Calculated properties

plumbous oxide (Pmn21) / HSE06@PBE / calculated smallest direct gap: 2.689 eV [experiment: PbO (P4/nmm): smallest direct gap = 2.84 eV (300 K, optical absorption)]
high tridymite (silicon(IV) oxide) / LDA / mean electron mass: 0.60 electron masses [experiment: SiO2 (amorphous): electron mass = 0.5 m_e (film, tunnelling effective mass, thermally grown thin oxide, Fowler-Nordheim tunnelling)]
tungsten(IV) selenide, sheet / PBE0@PBE / calculated band gap: 2.6 eV
GeSi5 (Pm) / PBE (remark: doubtful) / mean electron mass: 0.36 electron masses